formula; space group; system; observed; theory; result
ZrGeBr6; R-3, rhombohedral; -; -; HSE06+D3; formation energy -1.13 eV per atom
aragonite-type PbCO3; -; -; volume 13.50 Å³/atom (diffraction); r2SCAN; volume 13.5 Å³ per atom
P4S5; P21/m, monoclinic; gap: HSE06, wavelength: 589, thickness: 500; -; r²SCAN+D4 with independent particles and HSE06's gap, at long wavelengths; "long-wave refractive index by independent particles 2.45; long-wave birefringence by independent particles 0.213"
NbAgCs2Se4; Fddd, orthorhombic; -; -; PBE; formation energy -0.97 eV per atom
Rh4NaAs2Te; P4/mmm, tetragonal; -; -; r2SCAN; formation energy -0.46 eV per atom
KBaCo2O4; I-4; -; -; HSE06; formation energy -1.74 eV per atom
Cd2Au; Fm-3m, cubic; -; -; r2SCAN; formation energy -0.19 eV per atom
V2B2N; R-3m; -; -; PBE; computed band gap 0.00 eV
BaMgSi; P213; -; BaMgSi (anti-PbFCl type, P4/nmm): density 3.76 g/cm³ (from cell volume, X-ray); r2SCAN; "density 3.33 g/cm³; energy above competing phases 88 meV/atom; cohesive energy 3.19 eV/atom"
Pb3IF5; Cm; -; -; PBE; formation energy -2.05 eV per atom
TaBeAs; Pnma; -; -; r2SCAN; formation energy -0.11 eV per atom
Ti2CrO6; P42/mnm, tetragonal; -; -; r²SCAN+U+rVV10; "largest atomic moment 1.74 μB; magnetisation 0.26 T; lead of parallel spins over the best other order 5 meV per magnetic atom"